First-principles data

DFT (PBEsol) gives tetragonal Ti2Ir2CoCuAl2 (P-4m2) (parallel spin configuration) a volume per atom of 13 Å³ per atom.

revPBE0 predicts that tetragonal LaVS4 (I41/a) has a volume per atom of 24 Å³ per atom.

DFT (PBEsol) gives rhombohedral In5Ga2As2Sb5 (R3m) a volume per atom of 31 Å³ per atom.

PET-OMat-S (machine-learned potential) predicts that orthorhombic Zn2Cd2S2SeTe (Ama2) has a volume per atom of 26 Å³ per atom.

EAM (force field) predicts that hexagonal WCo5 (P-62m) has a volume per atom of 12 Å³ per atom.

DFT (r2SCAN) predicts that orthorhombic Ta2MoO8 (Cmm2) has a volume per atom of 14 Å³ per atom.

hybrid DFT (HSE06) predicts that trigonal RhAgNiAl5 (P3m1) (under 2 GPa) has a volume per atom of 15 Å³ per atom.

MACE-MPA-0 (machine-learned potential) gives rhombohedral AgCSe3 (R-3c) (remark: doubtful: it relaxed to a cell whose proportions differ from the given one's by over 8%) a volume per atom of 23 Å³ per atom.

Experimentally, FeNi (P4/mmm) has a volume of 11.49 Å³/atom (diffraction). DFT (PBEsol) gives tetrataenite (FeNi) a volume per atom of 11 Å³ per atom.

SevenNet-l3i5 (machine-learned potential) predicts that rhombohedral LiTaO2 (R3m) has a volume per atom of 10 Å³ per atom.

HSE06+D3 predicts that monoclinic C4Br2F6Te (C2/c) (under 1.5 GPa) has a volume per atom of 17 Å³ per atom.

DFT (PBEsol) predicts that AgCu4 (P42/m) has a volume per atom of 12 Å³ per atom.